1T-TiSe2 | r²SCAN+rVV10 | ΔHf -1.30 eV per atom
kagome FeGe | r²SCAN (remark: the magnetic order is undecided) | maximum atomic magnetic moment μ_max 2.34 μB | μ_0M_s 0.00 T | absolute spin polarisation at the Fermi level 0.00 % | E(lowest non-FM order) − E(FM) -1 meV per magnetic atom; vs experiment: ordered moment = 1.7 μB (hexagonal, for Fe, neutron diffraction); FeGe (cubic B20, P213): saturation moment per atom = 0.5 μB
NaLiAl3SbTe4 [P1] | HSE06 | calculated minimum direct band gap 2.71 eV | calculated band gap including spin-orbit coupling 2.51 eV
CaCu2O4 [I41/a] | HSEsol | calculated band gap 2.36 eV